DFT results

crystal & space group & system & theory & remark & result & observed \\
\hline
rhombohedral CaNiF6 & R-3, #148 & uniaxial [1-100] strain of +3% & PBEsol & - & E_strain 0.769 meV atom⁻¹; σ_uniaxial (tensile > 0) 0.629 GPa & - \\
trigonal TiPtS2Se2 & P-3m1, #164 & pressurized to 4.5 GPa & r²SCAN+D3(BJ) & without LO-TO splitting & highest phonon wavenumber at q = 0 (without LO–TO splitting) 359 cm⁻¹ & - \\
tetragonal Cd2PbS2Te & I-4m2, #119 & - & HSE06 & - & calculated Eg (direct) 1.773 eV & - \\
cubic Y2PtAu & Fm-3m, #225 & - & PET-OMAD-S (machine-learned potential) & without LO-TO splitting & highest phonon wavenumber at q = 0 (without LO–TO splitting) 175 cm⁻¹ & - \\
silver (Ag) & - & +1.6% [111] uniaxial strain, lateral dimensions fixed & SCC-DFTB (tight binding) & - & calculated energy band gap 0.0 eV & unstrained Ag (Fm-3m): band gap 0 eV (a metal, no gap) \\
hexagonal NbAu2 & P6/mmm, #191 & - & PBEsol & - & mean atomic volume 17 Å³/atom & volume 16.89 Å³/atom (diffraction) \\
orthorhombic BaTl2S2Se2 & Cccm, #66 & - & rMGGAC & - & hole effective mass (harmonic mean over directions) 0.797 m_e & - \\
monoclinic SiSe2F5 & C2/m, #12 & applied [100]–[010] shear of +1.5% & rVV10 & without LO-TO splitting & highest phonon wavenumber at q = 0 (without LO–TO splitting) 780 cm⁻¹ & - \\
MgCd2ZnSSe3 & Pm & - & PBEsol & - & heat of formation -0.8 eV/atom & - \\
NaLi2V3O6 & Cm & - & r²SCAN+rVV10 & - & hole effective mass (harmonic mean over directions) 1.003 m_e & - \\
orthorhombic MnPd5 & Cmmm, #65 & - & r²SCAN+SOC & - & N(E) within ~0.2 eV of EF 0.772 states/eV per atom; highest spin moment of any atom 4.150 μB; largest orbital moment magnitude on any atom 0.023 μB & - \\
hexagonal Nb5Zn & P-62m, #189 & constrained to the Zr5Zn lattice & HSE06 & - & calculated energy band gap 0.0 eV & - \\
tetragonal ordered GaP0.8Sb0.2 & I-4m2, #119 & - & optB88-vdW & - & hole effective mass (harmonic mean over directions) 0.122 m_e & - \\
LaNiCuGa & R3m & +1.5% uniaxial strain along [1-100] & PBEsol & - & N(E) within ~0.2 eV of EF 0.698 states/eV per atom; Fermi-surface average of vF 3.972 10⁵ m/s; E_strain 1.439 meV atom⁻¹; σ_uniaxial (tensile > 0) 1.693 GPa & - \\
orthorhombic NiRu3Co4 & C222, #21 & - & r²SCAN+rVV10 & - & N(E) within ~0.2 eV of EF 1.052 states/eV per atom; near-EF spin polarization -13.27 %; highest spin moment of any atom 1.929 μB & - \\
trigonal Ru7Rh2 & P-31m, #162 & - & r2SCAN & - & phonon resistivity ρph perpendicular to c at T = 300 K 13.66 uOhm cm; phonon contribution to the c-axis resistivity at 300 K 16.55 uOhm cm; electron-phonon coupling parameter 0.711; electronic mean free path ℓ at 300 K 4.661 nm & - \\
cubic Sc2IrCu & Fm-3m, #225 & (110) in-plane biaxial strain of +1.6% & r2SCAN & without LO-TO splitting & highest phonon wavenumber at q = 0 (without LO–TO splitting) 270 cm⁻¹ & - \\
orthorhombic ordered Sn0.25Si0.75 & Cmcm, #63 & (001) in-plane biaxial strain of -1% & r2SCAN & - & maximum distance from Sn to its first-shell neighbors 2.661 angstrom; strain component in the direction normal to (001) 0.755 % & - \\
trigonal TaNb2VC4 & P3m1, #156 & constrained to the TaNb2SiC4 lattice & PET-OMat-S (machine-learned potential) & without LO-TO splitting & highest phonon wavenumber at q = 0 (without LO–TO splitting) 635 cm⁻¹ & - \\
Ag3Au & P63/mmc & - & EAM (force field) & - & ω_max(Γ) of the simulation cell 176.2 cm⁻¹; alloy formation energy referenced to the P63/mmc phases of gold and silver 10.94 meV atom⁻¹ & - \\
cubic Ba2AsTaO6 & Fm-3m, #225 & - & LDA & - & average ε∞ 6.165; directionally averaged long-wavelength refractive index 2.483; birefringence n∥ − n⊥ relative to the optic axis 0.000 & - \\
Ti5Mn3Ge4 & C2/m & - & PBEsol & - & density 6.689 g cm⁻³; avg. NN distance rNN 2.514 angstrom; unit cell dimension a 5.067 angstrom; lattice constant b 13.48 angstrom; cell length c 5.066 angstrom; angle between the a and c axes of the conventional cell 94.71 deg & - \\
monoclinic ScBiO4 & P2/c, #13 & - & r²SCAN0 & - & calculated Eg (direct) 3.616 eV & - \\
tetragonal ZnPb4Se2Te3 & I-4m2, #119 & constrained to the ZnHg4Se2Te3 lattice & MACE-MPA-0 (machine-learned potential) & - & lowest optical-branch frequency at the BZ center (negative for an imaginary mode) -53.05 cm⁻¹ & - \\
monoclinic ordered Cs0.2K0.8F & C2/m, #12 & - & HSE06 & - & calculated energy band gap 7.9 eV & - \\
tetragonal KCsLiVTe4 & I-4, #82 & - & r2SCAN & - & me* 1.35 m_e & - \\
In2Al2NSb3 & Amm2 & - & HSE06 & - & calculated energy band gap 0.3 eV & - \\
monoclinic Cd3Sc3P3SeS2 & Cm, #8 & - & r2SCAN & doubtful & hole effective mass (harmonic mean over directions) 1.854 m_e & - \\
211 MAX phase Ta2AlC & - & (11-20)-plane biaxial strain: -3%, cell clamped out of plane & LDA & - & N(E) within ~0.2 eV of EF 0.308 states/eV per atom & - \\
tetragonal MoRu4Al3 & P4/mmm, #123 & - & HSE06 & doubtful: it includes the strain energy of another functional's geometry & heat of formation -0.8 eV/atom & - \\
tetragonal Ga2SiSe & I-42d, #122 & - & LDA & - & bulk modulus K 68 GPa & - \\
rhombohedral B7P2As3Sb2 & R3m, #160 & - & PBEsol & - & mean atomic volume 14 Å³/atom & - \\